Computed values

Mg3RhZn8 in R3m was studied in r2SCAN, where its energy of formation equals -0.21 eV/atom.
Within BEEF-vdW, HP2-SiS2 (remark: doubtful: it includes the strain energy of another functional's geometry) is found to have an energy of formation of -0.71 eV/atom. Experiment gives SiS2 (Ibam) a formation enthalpy of -250 kJ/mol (298 K, thermochemical tables).
monoclinic Ca2RuSi2 in C2/m was studied in optPBE-vdW (remark: doubtful: it includes the strain energy of another functional's geometry), where its energy of formation equals -0.58 eV/atom.
Within SevenNet-0 (machine-learned potential), FeNi4Zn3 in P4/mmm is found to have an energy of formation of -0.20 eV/atom.
tetragonal Mn4Co3Ni in I4/mmm was studied in r2SCAN, where its energy of formation equals -0.20 eV/atom.
hexagonal Nb4InB2P in P-6m2 was studied in HSE06 (remark: doubtful: it includes the strain energy of another functional's geometry), where its energy of formation equals -0.77 eV/atom.
tetragonal BaNi2SnSb in P4/nmm was studied in PET-OMat-S (machine-learned potential), where its energy of formation equals -0.46 eV/atom.
Within r2SCAN, orthorhombic ZrPd2Si2 in Cmc21 is found to have an energy of formation of -0.81 eV/atom.
Within r²SCAN+SOC, orthorhombic TiRhSi in Pnma is found to have an energy of formation of -1.03 eV/atom.
Within HSE06, tetragonal Rh5Ni4 in I4/mmm (remark: doubtful: it includes the strain energy of another functional's geometry) is found to have an energy of formation of -0.06 eV/atom.
A two-dimensional (2D) nanosheet of monoclinic ordered Hf0.75Ti0.25SSe in Pm (number of layers: 1) was studied in rVV10, where its energy of formation equals -1.33 eV/atom.
rhombohedral InGaNAs in R3m was studied in LDA (remark: doubtful: it includes the strain energy of another functional's geometry), where its energy of formation equals -0.06 eV/atom.